LaV2Al20 (Fd-3m); B3LYP; magnetic moment: 0.02 μB/atom
C15 ZrCo<sub>2</sub> (No. 227); r2SCAN; unit-cell parameter a: 6.951 Å [experiment: a = 6.929 Å (C15)]
bixbyite Y<sub>2</sub>O<sub>3</sub>; rVV10; unit-cell parameter a: 10.694 Å [experiment: a = 10.62 Å (D5_3 (bixbyite type), diffraction)]
Li1 Mn1 O4 P1 (No. 62); PBE0 (remark: of the electrons alone, at long wavelengths); refractive index: 1.67; n<sub>max</sub> − n<sub>min</sub>: 0.0144 [experiment: refractive index = 1.669 (lithiophilite, at 589 nm, least principal value), size of the birefringence = 0.014 (lithiophilite, at 589 nm, approximate maximum birefringence)]
USi3 (Pm-3m); revTPSS; magnetic moment: 0.00 μB/atom
yttrium vanadium oxide YVO<sub>4</sub> (No. 141); r2SCAN+rVV10 (remark: the highest of several in any direction); Γ-point LO phonon wavenumber: 974 cm-1
FeCr2O4 (Fd-3m); r2SCAN+D3 (remark: D3 may have made this false); aggregate shear modulus: 63.5 GPa; Young's modulus of a randomly oriented polycrystal: 172 GPa; polycrystalline Poisson's ratio ν: 0.356; C11: 259 GPa; C12: 169 GPa; C13: 169 GPa [experiment: shear modulus = 104.9 GPa (chromite, spinel, single crystal, 298 K), C11 = 322.5 GPa (chromite, single crystal, 298 K), C12 = 143.7 GPa (chromite, single crystal, 298 K)]
F3 Sb1 (No. 40); HSE06+D3; unit-cell parameter a: 7.147 Å; lattice constant b: 7.375 Å; unit-cell parameter c: 4.925 Å [experiment: a = 7.26, b = 7.46, c = 4.95 Å (single crystal, single-crystal diffraction, on the paper's own axes)]
rocksalt NbC; revPBE+D3; magnetic moment: 0.00 μB/atom
chalcopyrite CuInSe<sub>2</sub>; BEEF-vdW; volume: 26.2 A^3/atom [experiment: volume = 24.30 Å³/atom (293 K, diffraction)]
Ce8 S15 Sb2 (No. 110); LDA; volume: 22.2 A^3/atom [experiment: volume = 24.67 Å³/atom (293 K, diffraction)]
Li<sub>2</sub>SO<sub>4</sub>·H<sub>2</sub>O (No. 4); SCAN; volume: 10.1 A^3/atom [experiment: volume = 10.33 Å³/atom (diffraction)]
wurtzite-stannite Cu<sub>2</sub>MgSiS<sub>4</sub>; vdW-DF-cx; computed lowest direct bandgap: 1.78 eV [experiment: band gap = 3.2 eV (powder, UV/Vis/NIR diffuse reflectance)]
PtS (P42/mmc), on the r2SCAN structure; PBEsol with its own U and V; computed VBM–CBM gap: 1.55 eV [experiment: optical gap = 0.8 eV (300 K, direct)]
Nd2Te3 (Pnma); MS2 (remark: 4f levels left out); computed VBM–CBM gap: 0.00 eV [experiment: Nd2Te3 (Th3P4 type, I-43d): band gap = 0.6 eV]
HgIn2Se4 (I-4); HSEsol; volume: 28.2 A^3/atom [experiment: volume = 28.00 Å³/atom (diffraction)]